Calculated properties

When Al2BiSbTe4 (P2/m) (on the lattice of Al2BiAsTe4) is calculated with DFT-LDA, the lowest zone-center optical phonon frequency (negative if imaginary) is 36.47 1/cm.
We ran r²SCAN on Li4AgCl5 (R3m) (ε = +2% along [1-100], all other strain components zero) and found that its calculated bandgap energy is 3.19 eV.
When hcp elemental cadmium (P63/mmc) (uniaxial strain ε = -0.75% along [11-20]) is calculated with HSE, the calculated bandgap energy is 0.00 eV. Experimentally, unstrained Cd (P63/mmc) has a band gap of 0 eV (a metal, no gap).
We ran DD-r2SCANH on HgGa2Se2Te2 (C2) and found that its calculated bandgap energy is 1.58 eV.